Calculated properties

| Compound | Space group | Case | Method | Remark | Result | measured |
|---|---|---|---|---|---|---|
| spinel Zr3N4 | - | - | MACE-MPA-0 (machine-learned potential) | - | ΔE_f -1.49 eV per atom | - |
| Ag3Sb | Pmmn | - | r2SCAN meta-GGA | doubtful: it includes the strain energy of another functional's geometry | ΔE_f 0.05 eV per atom | formation enthalpy 1.13 kJ/mol (powder, EMF of galvanic cells) |
| FeCoNi2B4 | Pm | - | SevenNet-l3i5 (machine-learned potential) | - | Voigt–Reuss–Hill shear modulus 84.51 GPa; polycrystalline Young's modulus (Hill) 229.0 GPa; ν (Hill average) 0.355; longitudinal wave speed c_L in a polycrystal 7.253 km s⁻¹; polycrystalline transverse sound velocity 3.441 km s⁻¹; Debye temperature derived from elastic moduli 576.1 K | - |
| AlBNSb | Pmm2 | - | PBE+D3(BJ) | - | density 4.616 g/cm³; average nearest-neighbour interatomic distance 1.768 Å; unit-cell edge length a 2.839 Å; cell parameter along the b axis 5.444 Å; lattice parameter c 8.078 Å; average first-shell bond length around the Sb site 2.328 Å | - |
| Sn2BaPAs | P4mm | pressurized to 6 GPa | r2SCAN meta-GGA | doubtful | near-Fermi-level density of states (DOS, window half-width ≈ 0.2 eV) 0.366 states/eV per atom | - |
| FeAg | P4/mmm | on the lattice of FePt | GGA-PBE | - | incompressibility 171 GPa | - |
| NiCo3Si4 | R3 | biaxially strained by +0.75% in the (0001) plane | GGA-PBEsol | - | near-Fermi-level density of states (DOS, window half-width ≈ 0.2 eV) 0.389 states/eV per atom; E_strained − E_unstrained 1.559 meV atom⁻¹; half-trace of the in-plane stress tensor (compression negative) 3.168 GPa | - |
| ZrHfO4 | P-4m2 | shear strain of +3.6% between the [001] and [110] directions | HSE06@PBE | - | theoretical smallest direct gap 6.420 eV | - |
| ZnMgSSe | P3m1 | - | HSE06@PBE | - | theoretical smallest direct gap 2.836 eV | - |
| GaIn3Se2S2 | P3m1 | biaxially strained by -3% in the (0001) plane | HSE06@PBE | - | theoretical band gap 1.83 eV | - |
| Bi2O2Se | I4/mmm | biaxially strained by +0.8% in the (001) plane | GGA-PBEsol | - | lowest optical phonon frequency at Γ (imaginary shown as negative) 43.99 1/cm | - |
| CoPdLa2Si4 | Amm2 | - | GGA-PBE | - | cell volume per atom 19.2 A^3/atom | - |
| Cu3ScSe3 | R-3 | - | vdW-DF-cx | - | hole effective mass (harmonic mean over directions) 0.319 m0 | - |
| In5BN4P2 | P3m1 | biaxially strained by +2% in the (0001) plane | GGA-PBEsol | - | lattice strain perpendicular to the (0001) planes -1.104 % | - |
| Co2Si | I4/mmm | fixed Pt2Si cell | GGA-PBE | - | net spin moment 0.50 μB per atom | - |
| LaAl4 | I4/mmm | on the lattice of SrAl4 | GGA-PBE | - | near-Fermi-level density of states (DOS, window half-width ≈ 0.2 eV) 0.529 states/eV per atom; direction-averaged Drude plasma frequency 4.873 eV; ω_p (basal plane) 4.739 eV; Drude plasma energy ħω_p along the c axis 5.130 eV; direction-averaged resistivity scaling figure of merit (ρ_0λ) 13.63 10⁻¹⁶ Ω m²; ab-plane ρ × λ 15.59 10⁻¹⁶ Ω m² | - |